DFT results

| Formula | Space group | Case | Theory | Remark | Result | experimental value |
|---|---|---|---|---|---|---|
| Ca4N2HCl | R-3m | - | DFT-PBEsol | - | electron band mass 0.77 m_e | - |
| TiAlN2 | I4_1/amd | - | PET-OMat-S (machine-learned potential) | - | stiffness matrix element C44 154.2 GPa; Poisson's ratio (Hill) 0.230; polycrystalline P-wave velocity 9.895 km/s; isotropic aggregate VS 5.862 km/s; elastic Debye temperature θD 925.0 K | - |
| fluorite CdF2 | Fm-3m | - | GW (G0W0@PBE) | - | computed band gap 5.43 eV | band gap 8.0 eV (approximate) |
| Bi2O2ClI | P4mm | - | DFT-r2SCAN | - | calculated density 7.547 g/cm^3; average nearest-neighbor distance ⟨dNN⟩ 2.632 Å; cell length a 3.947 Å; lattice parameter c 8.646 Å; average distance from the Bi site to its 4 nearest neighbors 2.333 Å | - |
| Ca4TeSBr2 | P2/m | - | r2SCAN+D3(BJ)-ATM+SOC | - | density of states within about 0.4 eV of the Fermi energy 0.452 states/eV per atom | - |
| InSi2 | R-3m | - | DFT (LDA) | - | density of states within about 0.2 eV of the Fermi energy 0.261 states/eV per atom; average vF 12.29 10⁵ m/s | - |
| NaAlS2 | C2/c | - | DFT-PBEsol | doubtful | reciprocal of the direction-averaged inverse hole effective mass 0.704 m_e | - |
| TiVAl2 | P4/mmm | - | DFT-PBEsol | - | density of states within about 0.2 eV of the Fermi energy 0.728 states/eV per atom; average vF 3.246 10⁵ m/s; Drude plasma energy ħω_p averaged over directions 4.478 eV; unscreened plasma energy in the basal plane 4.267 eV; intraband plasma frequency ωp (E ∥ c) 4.873 eV; directionally averaged resistivity–mean free path product 10.50 10⁻¹⁶ Ω m² | - |
| YScCuNi | F-43m | - | SevenNet-l3i5 (machine-learned potential) | - | modulus of rigidity (Hill average) 21.94 GPa; Hill-averaged Young's modulus 61.09 GPa; stiffness matrix element C11 143.0 GPa; stiffness matrix element C12 70.46 GPa; stiffness matrix element C44 15.47 GPa; Poisson's ratio (Hill) 0.392 | - |
| GaBNAs | P-6m2 | - | rev-vdW-DF2 | - | volume 16.3 Å3/atom | - |
| K2Ga2GeO6 | C2/m | under 9 GPa | DFT-r2SCAN | - | lowest zone-centre optic mode frequency (negative when imaginary) 123.1 1/cm | - |
| BaLaAu2Sn2 | C2/m | - | DFT-PBEsol | - | volume 27.6 Å3/atom | - |
| TaZnSi2 | P4/mmm | in the TaZnAl2 lattice | DFT-r2SCAN | doubtful | average vF 5.720 10⁵ m/s | - |
| Y2Rh4Al3Ga | Amm2 | - | DFT-r2SCAN | - | volume 17.8 Å3/atom | - |
| D019 Fe3Sn | - | strained +3.6% in shear between [11-20] and [0001] | DFT-PBEsol | - | lowest zone-centre optic mode frequency (negative when imaginary) 107.3 1/cm | - |
| InAl2P3 | I-4m2 | - | MACE-MPA-0 (machine-learned potential) | - | volume 22.5 Å3/atom | - |
| Li2NaZnF6 | I4/m | - | DFT-PBEsol | - | formation energy from the elements -2.25 eV per atom | - |
| CaMoB4 | P6/mmm | - | optB88-vdW | - | volume 10.1 Å3/atom | - |
| LiZnP | F-43m | - | DFT-PBEsol | - | lowest zone-centre optic mode frequency (negative when imaginary) 238.2 1/cm | - |
| LaPt2Al2 | P4/mmm | in the LaPt2Zn2 lattice | MACE-MPA-0 (machine-learned potential) | without LO-TO splitting | top zone-centre optical mode 340 1/cm | - |
| BaAu2SiSe2Te2 | C2 | - | DFT-r2SCAN | - | electron band mass 0.48 m_e | - |
| Y2TiIn2 | Immm | - | PBEsol+SOC | doubtful: a missing or small moment may come from starting with too little spin, or none | density of states within about 0.2 eV of the Fermi energy 1.426 states/eV per atom; max. atomic spin moment ms 0.001 μ_B | - |
| xenotime-type LuPO4 | - | - | LAK | - | volume 11.6 Å3/atom | volume 11.40 Å³/atom (diffraction) |
| Ti4CrC4 | I4/m | - | DFT-PBEsol | - | stiffness matrix element C13 84.41 GPa; stiffness matrix element C33 509.2 GPa; stiffness matrix element C44 129.5 GPa; max. atomic spin moment ms 1.441 μ_B; Poisson's ratio (Hill) 0.201; polycrystalline P-wave velocity 9.085 km/s | - |